Computed values

NiAlGe (F-43m, No. 216) (at 12 GPa) was studied in PBEsol, where its V/N equals 13.5 Å^3/atom. Zr2SSe2Te (P3m1) was studied in rVV10, where its V/N equals 26.9 Å^3/atom. Within PBEsol, TmBi2O4Br (P4/mmm, No. 123) is found to have a V/N of 16.8 Å^3/atom. As measured, it has a volume of 16.95 Å³/atom (diffraction). Ca3Mg (Pm-3m, No. 221) was studied in r2SCAN+SOC, where its V/N equals 36.9 Å^3/atom. Within r2SCAN+D3(BJ), orthorhombic ZnSiN2 (Pna21) (-0.5% biaxial strain in the (001) plane) is found to have a V/N of 10.1 Å^3/atom. Within HSE06, BeZn3SeTeS2 (Pmm2) is found to have a V/N of 21.2 Å^3/atom. ScPtPd2 (P4/mmm, No. 123) (at 10 GPa) was studied in PET-OMat-S (machine-learned potential), where its V/N equals 15.2 Å^3/atom. Within HSE06, ordered In0.4Ga0.6As0.8Sb0.2 (R3m, No. 160) (-1% biaxial strain in the (0001) plane) is found to have a V/N of 26.0 Å^3/atom. Within r2SCANh, ordered AgIn0.5Ga0.5Se2 (I-42m, No. 121) is found to have a V/N of 26.3 Å^3/atom. Sc3RuAg2 (P4/mmm, No. 123) was studied in PET-OMat-S (machine-learned potential), where its V/N equals 19.0 Å^3/atom. Within r2SCAN50+SOC, KNa2AuSe2 (Pnnm) is found to have a V/N of 26.7 Å^3/atom. cubic Na3Sb (-1% uniaxial strain along [001]) was studied in r2SCAN, where its V/N equals 25.8 Å^3/atom. Experiment gives unstrained Na3Sb (P63/mmc) a volume of 29.48 Å³/atom (diffraction). Within GFN1-xTB (tight binding), Ga5Al3P5As3 (P3m1) is found to have a V/N of 22.4 Å^3/atom. CaCuAl (P-62m, No. 189) was studied in HSE06, where its V/N equals 20.4 Å^3/atom. AuInSb (P4/nmm) was studied in OFR2, where its V/N equals 24.5 Å^3/atom. Within mBEEF, Ba3GeO5 (P-43m, No. 215) is found to have a V/N of 19.4 Å^3/atom. Within HSE06, Y2Fe4SnSi3 (Amm2) is found to have a V/N of 17.3 Å^3/atom. VRuP (F-43m, No. 216) was studied in PBEsol, where its V/N equals 14.5 Å^3/atom. half-Heusler TiRhSb was studied in PET-OMat-S (machine-learned potential), where its V/N equals 19.4 Å^3/atom. ordered AgIn0.5Ga0.5Te2 (I-42m, No. 121) was studied in PET-OMat-S (machine-learned potential), where its V/N equals 33.4 Å^3/atom. KAgHfF6 (P312, No. 149) was studied in LDA, where its V/N equals 16.4 Å^3/atom. Si3Sb4 (Fd-3m) was studied in PET-MAD-S 1.6 (machine-learned potential), where its V/N equals 25.9 Å^3/atom. Within r2SCAN, GeSb3 (R-3m, No. 166) is found to have a V/N of 28.9 Å^3/atom. Within r2SCAN, ordered Al0.5In0.5GaNAs (Pm, No. 6) (+1.5% biaxial strain in the (001) plane) is found to have a V/N of 17.6 Å^3/atom. Within PET-MAD-S 1.6 (machine-learned potential), ordered Hf0.5Ti0.5GeO4 (Cmm2, No. 35) is found to have a V/N of 10.4 Å^3/atom. Rh2NiAl3 (P4/mmm, No. 123) was studied in SevenNet-0 (machine-learned potential), where its V/N equals 13.1 Å^3/atom. ScAgCuAl (F-43m, No. 216) was studied in HSEsol, where its V/N equals 16.0 Å^3/atom. Within LC-ωPBE, MgPb3S4 (C2/m, No. 12) is found to have a V/N of 24.1 Å^3/atom. PoCl (C2/m, No. 12) (+2.25% biaxial strain in the (001) plane) was studied in LDA (remark: doubtful: it relaxed to a cell whose proportions differ from the given one's by over 8%), where its V/N equals 28.6 Å^3/atom. Within SevenNet-0 (machine-learned potential), Lu2Si2O7 (C2/m) is found to have a V/N of 12.7 Å^3/atom. In the lab, it shows a volume of 12.51 Å³/atom (293 K, diffraction). Sr4Sb2O (I4mm, No. 107) (+2% uniaxial strain along [001]) was studied in SevenNet-0+D3(BJ) (machine-learned potential), where its V/N equals 30.0 Å^3/atom. Sn3As2SeS5 (P1) (+1% biaxial strain in the (010) plane) was studied in SOGGA, where its V/N equals 24.5 Å^3/atom.